DFT results

Crystal; Symmetry; System; Method; Remark; Theoretical VBM–CBM gap [eV]; observed
Zn2OS; I-42d; -3.6% biaxial (100) strain at constant perpendicular cell length; AM05; -; 1.62; ZnO0.5S0.5 (alloy): band gap 2.6 eV (film)
intermetallic VAl; Cmcm; -; HSE06 hybrid DFT; -; 0.00; -
intermetallic TiMn2Ga; Fm-3m; (001) biaxial strain, ε = -2.4%; PBEsol+DMFT; -; 0.00; -
titanium niobium tin carbide (TiNbSnC); P-3m1; -; HSE06 hybrid DFT; -; 0.00; -
Be2GePbP4; I-4; -; DFT-LDA; doubtful: the gap is so narrow that the bands may be crossed or inverted; 0.11; -
ordered CdSe0.2Te0.8; R3m; -3% biaxial (0001) strain at constant perpendicular cell length; DFT (PBEsol); -; 0.36; unstrained CdSe0.2Te0.8 (alloy, F-43m): band gap 1.43 eV (photoluminescence)
intermetallic PtLi2In; P4/mmm; -; mBEEF; -; 0.00; -
delafossite silver indium oxide; R-3m; uniaxial strain ε = -1.2% along [1-100]; HSEsol; -; 1.62; unstrained AgInO2 (α, delafossite, R-3m): band gap 1.92 eV
potassium bismuth selenide (KBiSe2); R3m; at p = 6 GPa; HSE06 hybrid DFT; -; 1.77; KBiSe2 (R-3m) at ambient pressure: band gap 1.09 eV (powder, diffuse reflectance)
In2Ga3As4P; Cm; -; HSE06 hybrid DFT; -; 0.93; -
HfTaCS; P-6m2; -; PBEsol+SOC; -; 0.00; -
Zr2PtS3Se3; P3m1; -; rVV10; -; 0.23; -
intermetallic HfNb2Mo3; Cmmm; -; HSE06 hybrid DFT; -; 0.00; -
barium vanadium fluoride (BaVF6); R-3m; -; HSE06 hybrid DFT; -; 3.25; -
intermetallic Lu2Pt2Ga; C2/m; -; HISS; -; 0.00; -
alpha-AuO2F6; -; at p = 1 GPa; B3LYP; -; 2.41; -